Simulation summary

Formula; Space group; System; Theory; Computed band gap [eV]; measured
Nb2FeS6; Cm; uniaxial strain ∥ [010]: -1.6%; DFT (LDA); 1.10; -
V3Se4; P-1; uniaxial strain ∥ [001]: -1.5%; PBEsol+DMFT; 0.00; -
LaAlSe3; R-3c; -; DFT-PBEsol; 0.62; -
Pb4S3; R-3m; -; DFT-HSE06; 0.00; -
Hg2Cd2MgTe5; I-4m2; uniaxial strain ∥ [001]: +2%; DFT-HSE06; 0.96; -
LuYSi2; Amm2; -; DFT-PBEsol; 0.00; -
Ca2MnI6; P-31m; at 1 GPa; GW (G0W0 from r2SCAN); 4.68; -
Co4RhRu; C2/m; -; DFT-HSE06; 0.00; -
Ga2Cu2ZrHf; P-6m2; ordered P-6m2 structure with 50% unlike-atom pairs; HISS; 0.00; -
chalcopyrite ZnSiAs2; I-42d; -3.6% (110) biaxial strain, out-of-plane dimension fixed; GW (G0W0 from HSE06); 1.50; unstrained ZnSiAs2 (I-42d): band gap 1.7 eV
K2PbCl4; C2/m; -; DFT-HSE06; 4.43; -
PtAu4Mg4; I4/mmm; -; vdW-DF3-opt2; 0.00; -